## As2Ba3Be3H3P (R3)
SevenNet-l3i5 (machine-learned potential) results
formation energy from the elements: -0.66 eV/atom

## GeS2Sc3, film, in (001) orientation,, ~11 Å thick ({110} of the parent cubic lattice)
HSE06 results
calculated E_gap: 0.00 eV

## Ge5SSe5Sn (Pm), Te dopant on a Se site (Te_Se) (site 5 of 5), 1 of 10 replaced
PBEsol results
remark: doubtful: it relaxed to a cell whose proportions differ from the given one's by over 8%
substitution energy: 0.38 eV

## AgInSe2 (R-3m), Sr dopant on an In site (Sr_In), 1 of 7 replaced
r2SCAN results
unit cell dimension a: 4.019 Å
cell length c: 19.70 Å
mean dopant–neighbour distance over the 6 closest atoms: 3.061 Å
ΔV_atom/V_atom: 1.770 %

## Au2Cu4Pt3 (C2/m)
PBEsol results
lowest Γ-point phonon frequency excluding acoustic modes (imaginary reported as negative): 62.70 cm-1

## (0 1 0)-oriented Fe2MnNi3 surface (Amm2), d_slab = 5.2 Å
r2SCAN results
work function φ: 4.48 eV

## H6IrK2Na (Fm-3m), Ti dopant on an Ir site (Ti_Ir), 1 of 4 replaced
MS2 results
calculated width of the largest electronic gap close to EF: 1.449 eV
calculated E_LUMO − E_HOMO: 0.000 eV

## (1 0 0)-oriented NdNiSb2 surface (P4/nmm), d_slab = 4.3 Å
PBEsol results
surface energy σ: 0.86 J m⁻²

## NbO7Y3 (C2221)
PBEsol results
calculated width of the largest electronic gap close to EF: 2.913 eV
calculated E_LUMO − E_HOMO: 2.913 eV

## BaGe2Rh3 (Imma), neutral missing Rh atom (v_Rh) (site 1 of 2), 36-atom simulation cell
HISS results
density of states within about 0.4 eV of the Fermi energy: 0.275 states/eV per atom

## AgAl8Au6CuLa4 (I-42m)
HSEsol results
density of states within about 0.4 eV of the Fermi energy: 0.419 states/eV per atom

## (0 1 0)-oriented La3Ni4Si2 surface (C2/m), d_slab = 8.0 Å
r2SCAN results
work function φ: 3.45 eV

## (0 1 0)-oriented ordered Cd0.8Hg0.2S0.8Se0.2 surface (Imm2), d_slab = 8.3 Å
TASK results
ionization potential (IP): 5.81 eV

## N2OTi2 (Cmc21)
TM results
remark: doubtful: it includes the strain energy of another functional's geometry
formation energy from the elements: -1.75 eV/atom

## ordered Ta0.5Nb0.5Pd2 (Cmmm)
PET-OMAD-S (machine-learned potential) results
volume: 15.5 A^3/atom

## (1 0 0)-oriented AgI4Li2Na surface (I-42m), d_slab = 13.2 Å
HSE06 results
calculated smallest valence-to-conduction band gap at the same k-point: 3.566 eV

## (11-20)-oriented MnO6Sb2 surface (P-31m), d_slab = 7.8 Å
HSE12s results
calculated E_gap: 1.99 eV
expt.: MnO6Sb2 (P321): band gap = 1.78 eV (nanostructure, photoacoustic spectroscopy)

## CuO6Ta2 (P-1)
LDA+U results
remark: not the ground state; doubtful
electron effective mass m*: 2.20 m_0

## ordered HfS1.6Se0.4, neutral missing Hf atom (v_Hf) (next to 4 S and 2 Se) in a sheet, 30-atom simulation cell
r2SCAN results
remark: doubtful: the cell, or its vacuum, may be too small for this result
work function φ: 6.75 eV

## NiCuAl2 (Fm-3m)
vdW-DF2 results
density of states within about 0.2 eV of the Fermi energy: 0.218 states/eV per atom
average Fermi velocity: 10.85 10⁵ m/s

## (11-20)-oriented BaKSb surface (P63/mmc), d_slab = 8.9 Å
PBEsol+D3 results
remark: doubtful: it includes the strain energy of another functional's geometry
surface energy σ: 0.56 J m⁻²

## Ta6Ni7 (R-3m)
r2SCAN results
formation energy from the elements: -0.25 eV/atom

## C5Ge2Si5 (P3m1), Sn dopant on a Si site (Sn_Si) (site 3 of 5), 1 of 20 replaced
PBEsol results
substitution energy: 0.44 eV

## H4Mg4P3Ra4Sb (P3m1)
PBEsol results
electron effective mass m*: 0.36 m_0

## Cd3SbClI2 (Pm), Br substituting for I (2-fold site), 1 in 8
r2SCAN+D4 results
remark: doubtful: it includes the strain energy of another functional's geometry
substitution energy: -0.30 eV

## MnGaGe (I4/mmm)
PBEsol+DMFT results
max. long-lived d moment (PM state): 2.377 μ_B
max. instantaneous d moment: 2.881 μ_B

## CoIn2Sc3 (P4/mmm), neutral missing In atom (v_In), 24-atom simulation cell
r2SCAN+rVV10 results
density of states within about 0.4 eV of the Fermi energy: 0.464 states/eV per atom
degree of spin polarisation around EF: -1.78 %
net magnetic moment of the simulation cell (spin only): 1.828 μ_B
maximum site-projected spin moment: 1.577 μ_B

## AgMnNaTe2 (P3m1)
r2SCAN results
remark: not the ground state
unit cell dimension a: 4.565 Å
cell length c: 7.700 Å

## AgKO2 (Pmmm), neutral missing O atom (v_O), 32-atom supercell, referenced to the pure elements
PBEsol results
defect formation enthalpy ΔHf: 1.56 eV

## O6V2Zn (Amm2), neutral Zn interstitial (Zn_i), 36-atom simulation cell
r2SCAN results
remark: doubtful: the moment doesn't fit the electron count, so bands are partly filled on this k-mesh
net magnetic moment of the simulation cell (spin only): 1.777 μ_B
maximum site-projected spin moment: 0.658 μ_B

## (0 1 0)-oriented CdCsF5K2 surface (Immm), d_slab = 9.6 Å
HSE06 results
surface energy σ: 0.46 J m⁻²

## (11-20)-oriented AuInSn2 surface (R3m), d_slab = 6.5 Å
rMS-RPBEl results
remark: doubtful
density of states within about 0.2 eV of the Fermi energy: 0.250 states/eV per atom